Compound & Space group & System & observed & Functional & Theoretical band gap [eV] \\
\hline
Li2TiWO6 & R3, #146 & 6 GPa & - & GGA-PBEsol & 3.61 \\
MnPd2Ni & Pmm2, #25 & - & - & optB88-vdW & 0.00 \\
ScLaAl2O6 & P-3m1, #164 & - & - & GW (G0W0@PBE) & 5.07 \\
Mo2SeS3 & - & sheet, uniaxial ε = -1.2% along the shortest lattice translation & - & GFN1-xTB (tight binding) & 1.33 \\
HgSnAsBi & R3m, #160 & 4 GPa & - & r²SCAN & 0.00 \\
Bi2Te3 & R-3m & -0.75% biaxial strain in the (0001) plane & unstrained Bi2Te3 (tellurobismuthite, R-3m): band gap 0.15 eV & PBE+D3(BJ) & 0.28 \\
W2MoReSe8 & P3m1, #156 & 8 GPa & - & r2SCAN+rVV10 & 0.00 \\
Y3Sc2InN6 & P2/m, #10 & uniaxially strained by -1.5% along [100] & - & PW91 & 0.51 \\
CuAl2Se4 & Fd-3m & - & - & HSE & 0.00 \\
ZrPdNi2Si4 & Pm, #6 & under biaxial strain of +3% in the (001) plane & - & r²SCAN & 0.00 \\
hcp Ru & - & 10 GPa & Ru (P63/mmc) at ambient pressure: band gap 0 eV (a metal, no gap) & GGA-PBEsol & 0.00 \\
NbPt2S2Te4 & P3m1 & +1% biaxial strain in the (0001) plane & - & GGA-PBEsol & 0.00 \\
PbCaZr2O6 & P4/mmm, #123 & - & - & PBE0@PBE & 4.91 \\
Cd5HgS6 & P3m1, #156 & - & - & r²SCAN & 1.05 \\
SnSi3O8 & Immm & - & - & r2SCAN+D3(BJ) & 4.66 \\
Mn5C2 & C2/c, #15 & under biaxial strain of -1.5% in the (001) plane & - & GGA-PBEsol & 0.00 \\